DFT results

compound & space group & system & method & remark & highest phonon wavenumber at q = 0 (without LO–TO splitting) [cm-1] & measured \\
\hline
chalcopyrite CuInS2 & I-42d, tetragonal & (001) in-plane biaxial strain of +3% & r2SCAN & without LO-TO splitting & 306 & unstrained CuInS2 (I-42d): highest zone-centre phonon 328 cm⁻¹ (infrared spectroscopy) \\